Within HSE06, Mo2Ti3Si3C8 in P3m1 is found to have a formation energy from the elements of 0.1 eV/atom.
Within HSE06, an AlInCu2S2Se2(100) slab in C2 (5.5 Å slab) is found to have an average nearest-neighbor distance ⟨dNN⟩ of 2.324 Å, a film thickness t from the outermost nuclear positions of 5.470 Å and a shortest nearest-neighbor distance of 2.185 Å.
IrPTe in P21/c was studied in r²SCAN, where its shortest nearest-neighbor distance equals 2.360 Å.
Sn4CuAg3La2 in P-4m2 was studied in mBEEF, where its density of states within about 0.4 eV of the Fermi energy equals 0.367 states/eV per atom.
A neutral Te-on-Sc antisite (site 2 of 2) in Sc6As5Te in C2/m (36-atom cell, from the pure elements) was studied in PBEsol, where its defect formation enthalpy ΔHf equals 4.9 eV.
Within PET-OMat-S (machine-learned potential), a PdZrGe(001) slab in Pnma (3.8 Å slab) is found to have a surface energy γ of 1.7 J m⁻².
Within SG4, a BiHgAs(11-20) slab in R3m (8.0 Å slab) is found to have a conduction band minimum below the vacuum level of 3.7 eV.
Within WC, Hg substituting for Zn (site 4 of 4) in Cd2Zn4SSe5 in Cm (1 in 12) (remark: doubtful: it includes the strain energy of another functional's geometry) is found to have a substitution energy E_sub of 1.0 eV.
Within HSE06, a RhFe2Zr3(110) slab in P4/mmm (9.0 Å slab) is found to have a density of states within about 0.2 eV of the Fermi energy of 0.454 states/eV per atom, a spin polarization around the Fermi energy of 4.05 % and a largest on-site spin moment of 2.779 μB.
Within HSE06, a (110)-oriented film of ordered Ba0.75Ca0.25 (t ≈ 14 Å, outermost Ba atoms replaced with La) is found to have a theoretical VBM–CBM gap of 0.0 eV.
a SnPb3S4(010) slab in P21/m (4.1 Å slab) was studied in HSE06, where its conduction band minimum below the vacuum level equals 3.0 eV.
Within HSE03, a neutral Pt-on-Ag antisite (site 2 of 7) in PtPdAg14 in Amm2 (32-atom cell) is found to have a density of states within about 0.4 eV of the Fermi energy of 0.262 states/eV per atom.
a SnFrAs(10-10) slab in P63mc (14.6 Å slab) was studied in BEEF-vdW (remark: doubtful: it includes the strain energy of another functional's geometry), where its surface energy γ equals 0.3 J m⁻².
Within r²SCAN, an ordered Mg0.25Zn0.75O(100) slab in I4/mmm (4.3 Å slab) is found to have a theoretical VBM–CBM gap of 1.6 eV. Experiment gives Mg0.25Zn0.75O (alloy, P63mc) a band gap of 3.83 eV (film, optical absorption).
Within r²SCAN, SrHf7C8 in Fmmm (close pair) (remark: doubtful) is found to have an E_int of the pair (< 0 for attraction) of -0.540 eV.
NbW3Mo8 in Cmmm was studied in r²SCAN+D3(BJ)-ATM+SOC, where its formation energy from the elements equals 0.0 eV/atom.